First-principles data

Crystal & Symmetry & Case & Method & Remark & Result & lab value \\
\hline
Al$_{8}$N$_{7}$As & #42 & - & PET-OMAD-S+D3(BJ) (machine-learned potential) & - & Debye temperature from elastic constants 742.4 K & - \\
IrCoAl$_{2}$ & #123 & - & HSE06 & - & magnetic moment 0.10 μB per atom & - \\
Mn$_{8}$P$_{2}$Sb$_{5}$As & #8 & - & HSE06 & - & density of states within about 0.4 eV of the Fermi energy 0.405 states/eV per atom; degree of spin polarisation around E$_{F}$ -11.48 %; maximum local spin moment 3.608 Bohr magnetons & - \\
Mo3C2 & Cmcm & - & GGA-PBEsol & - & mass per unit volume 9.317 g cm⁻³; average nearest-neighbor distance 2.122 Å; unit-cell parameter a 2.965 Å; length of lattice vector b 9.914 Å; c-axis length 7.563 Å; avg. NN distance at the Mo site (4 neighbors) 2.167 Å & - \\
InAl2B5N8 & P3m1 & - & r2SCAN+D3(BJ) & doubtful & avg. NN distance at the In site (3 neighbors) 2.211 Å & - \\
CaZrSeO$_{6}$ & #149 & -0.8% equibiaxial strain in (11-20) & HSE06 & - & conduction-band effective mass 0.56 mₑ & - \\
Cu$_{2}$MgGeSe$_{4}$ & #82 & - & SG4 & - & ΔH$_{f}$ -0.43 eV per atom & - \\
KGaGeO$_{4}$ & #82 & I-4 configuration, 33% heteroatomic pairs & GGA-PBEsol & - & ΔH$_{f}$ -1.84 eV per atom & - \\
MgCd$_{2}$Hg$_{2}$Te$_{5}$ & #8 & - & WC & doubtful: it includes the strain energy of another functional's geometry & ΔH$_{f}$ -0.34 eV per atom & - \\
WP$_{4}$ & #15 & - & HSE06 & doubtful: it includes the strain energy of another functional's geometry & ΔH$_{f}$ -0.31 eV per atom & - \\
Au2AlFeO4 & R-3m & - & GGA-PBEsol & - & magnetic moment 0.12 μB per atom & - \\
Hf3V2C3N2 & I4/mmm & - & SevenNet-0 (machine-learned potential) & - & bulk modulus 246 GPa & - \\
Sc2AsSb & R-3m & - & r²SCAN & - & ΔH$_{f}$ -1.35 eV per atom & - \\
BaSb$_{2}$O$_{6}$ & #15 & - & GGA-PBEsol & doubtful: it relaxed to a cell whose proportions differ from the given one's by over 8% & ΔH$_{f}$ -1.98 eV per atom & - \\
PtCo$_{5}$Al$_{6}$ & #65 & under an applied pressure of 8 GPa & r²SCAN & - & magnetic moment 0.18 μB per atom & - \\
HfTiPd$_{2}$Ge$_{4}$ & #99 & - & MACE-MPA-0 (machine-learned potential) & - & lowest optical-branch frequency at the BZ center (negative for an imaginary mode) 70.25 cm-1 & - \\
Cd$_{4}$Ga$_{6}$O$_{12}$S & #217 & - & LDA & - & calculated minimum direct band gap 1.897 eV & - \\
HfZrIn6 & P4/nmm & - & r²SCAN & - & unit-cell parameter a 4.315 Å; c-axis length 19.05 Å; mass per unit volume 8.976 g cm⁻³; average nearest-neighbor distance 3.051 Å & - \\
ordered Hf$_{0.5}$Zr$_{0.5}$O$_{2}$ & #115 & -1.2% equibiaxial strain in (001) & rev-vdW-DF2 & - & strain energy 5.842 meV atom⁻¹; mean in-plane stress σ$_{∥}$ (positive = tensile) -7.088 GPa & - \\
UAsS & #139 & - & SevenNet-l3i5 (machine-learned potential) & - & bulk modulus 80 GPa & UAsS (P4/nmm): bulk modulus 105 GPa \\
Gd$_{2}$NiZn$_{3}$ & #25 & - & rMS-RPBEl & - & calculated electronic band gap 0.00 eV & - \\
Be3N2 & P63/mmc & +3% biaxial strain in the (0001) plane & optB88-vdW & - & volume per atom 7.2 Å3/atom & unstrained Be3N2 (Ia-3): volume 6.75 Å³/atom (diffraction) \\
AgAu4PdSn2 & Pm & - & OFR2 & - & density of states within about 0.4 eV of the Fermi energy 0.354 states/eV per atom & - \\
C$_{18}$H$_{10}$Br$_{2}$N$_{2}$O$_{4}$ & #14 & - & rVV10 & doubtful: the cell's symmetry or starting geometry may have kept it from a lower structure & lowest optical-branch frequency at the BZ center (negative for an imaginary mode) 26.95 cm-1 & - \\
MnPtZn$_{2}$ & #123 & under an applied pressure of 2.5 GPa & r²SCAN & - & volume per atom 14.0 Å3/atom & - \\
Nb$_{3}$Au$_{2}$ & #139 & - & GGA-PBEsol & - & density of states within about 0.2 eV of the Fermi energy 0.690 states/eV per atom & - \\
NbZrW$_{2}$C$_{4}$ & #74 & Imma configuration, 46% heteroatomic pairs & r²SCAN & - & volume per atom 11.1 Å3/atom & - \\
Ge$_{9}$Si$_{2}$C & #156 & - & GGA-PBEsol & - & ΔH$_{f}$ 0.25 eV per atom & - \\
T′-La$_{4}$Ni$_{3}$O$_{8}$ & - & under an applied pressure of 8 GPa & r²SCAN & - & density of states within about 0.4 eV of the Fermi energy 0.208 states/eV per atom & - \\
NbV$_{5}$C$_{2}$As$_{2}$ & #38 & - & r²SCAN & - & mass per unit volume 6.966 g cm⁻³; average nearest-neighbor distance 2.135 Å; unit-cell parameter a 7.904 Å; length of lattice vector b 3.173 Å; c-axis length 9.914 Å; avg. NN distance at the V site (2 neighbors) 2.055 Å & - \\
Pb2Sn2MgCdS6 & C2 & - & optB88-vdW & doubtful: it includes the strain energy of another functional's geometry & ΔH$_{f}$ -0.87 eV per atom & - \\
Cs2Cu2Cd2Se3S & Cm & +2.25% uniaxial strain along [100], other dimensions held & M06-SX & - & calculated minimum direct band gap 3.376 eV & - \\